DFT results

Formula; Space group; Case; Theory; Remark; Result; measured
WPI; -; sheet, -1.5% biaxial strain in its plane; DFT-PBE; doubtful; D(E) averaged from about 0.2 eV below to about 0.2 eV above E_F 0.593 states/eV per atom; -
hcp Al; P63/mmc; under 4.5 GPa pressure; DFT (LDA); -; "D(E) averaged from about 0.2 eV below to about 0.2 eV above E_F 0.407 states/eV per atom; mean magnitude of the group velocity on the Fermi surface 14.51 10⁵ m/s"; -
La2Sc2SnSi (lanthanum scandium tin silicide); I4mm; biaxially strained by -0.5% in the (001) plane; DFT-PBE; -; "D(E) averaged from about 0.2 eV below to about 0.2 eV above E_F 1.399 states/eV per atom; total energy per atom referenced to zero strain 0.454 meV atom⁻¹; half-trace of the in-plane stress tensor (compression negative) -0.563 GPa"; -
Mo; -; biaxially strained by +1.6% in the (001) plane; DFT-PBEsol; -; "D(E) averaged from about 0.2 eV below to about 0.2 eV above E_F 0.631 states/eV per atom; mean magnitude of the group velocity on the Fermi surface 7.780 10⁵ m/s; total energy per atom referenced to zero strain 13.40 meV atom⁻¹; half-trace of the in-plane stress tensor (compression negative) 8.379 GPa"; -
Ca-Pb compound CaPb3; Pm-3m; -; DFT-PBEsol; doubtful: the k-mesh, or the interpolation on it, may be too coarse; "D(E) averaged from about 0.2 eV below to about 0.2 eV above E_F 0.474 states/eV per atom; mean magnitude of the group velocity on the Fermi surface 4.936 10⁵ m/s"; -
rutile NbO2; -; -; DFT-PBE; -; D(E) averaged from about 0.2 eV below to about 0.2 eV above E_F 0.485 states/eV per atom; -
NiAs-type MoN; P63/mmc; +0.5% axial strain in the [0001] direction; WC; -; "D(E) averaged from about 0.2 eV below to about 0.2 eV above E_F 0.810 states/eV per atom; mean magnitude of the group velocity on the Fermi surface 3.587 10⁵ m/s"; -
TiW2ZrSi4; Pmm2; on the lattice of TiW2TaSi4; rVV10; -; D(E) averaged from about 0.2 eV below to about 0.2 eV above E_F 0.498 states/eV per atom; -
CuSO4; F-43m; -; revPBE; -; "D(E) averaged from about 0.2 eV below to about 0.2 eV above E_F 0.987 states/eV per atom; spin polarisation near the Fermi level -97.05 %; maximum atom-resolved spin moment 0.546 μ_B"; CuSO4 (Pnma): ordered moment = 1 μB (for Cu, roughly, by neutron diffraction)
CaF2-type NiSi2; -; +3.6% axial strain in the [001] direction; DFT (r2SCAN); -; "D(E) averaged from about 0.2 eV below to about 0.2 eV above E_F 0.272 states/eV per atom; mean magnitude of the group velocity on the Fermi surface 7.172 10⁵ m/s"; -
HfTa3Si4 (hafnium tantalum silicide); Pmm2; -; SCAN; -; D(E) averaged from about 0.2 eV below to about 0.2 eV above E_F 0.400 states/eV per atom; -
ScBN2; P-6m2; using the AlBN2 cell parameters; DFT-PBE; -; "D(E) averaged from about 0.2 eV below to about 0.2 eV above E_F 0.385 states/eV per atom; mean magnitude of the group velocity on the Fermi surface 2.534 10⁵ m/s"; -
KCdI3 (potassium cadmium iodide); Pm-3m; under 6 GPa pressure; WC; -; D(E) averaged from about 0.2 eV below to about 0.2 eV above E_F 0.215 states/eV per atom; -
CeMgBiSb (cerium magnesium bismuth antimonide); P4/nmm; -; r2SCAN+rVV10; -; "D(E) averaged from about 0.2 eV below to about 0.2 eV above E_F 1.316 states/eV per atom; spin polarisation near the Fermi level 86.07 %; maximum atom-resolved spin moment 1.198 μ_B"; -
SnSi3C2Ge2; Pmm2; biaxially strained by +2% in the (001) plane; DFT-PBEsol; -; "D(E) averaged from about 0.2 eV below to about 0.2 eV above E_F 0.224 states/eV per atom; total energy per atom referenced to zero strain 7.301 meV atom⁻¹; half-trace of the in-plane stress tensor (compression negative) 3.417 GPa"; -
MoTaSTe3; P3m1; -3.6% axial strain in the [1-100] direction; DFT (LDA); -; D(E) averaged from about 0.2 eV below to about 0.2 eV above E_F 0.607 states/eV per atom; -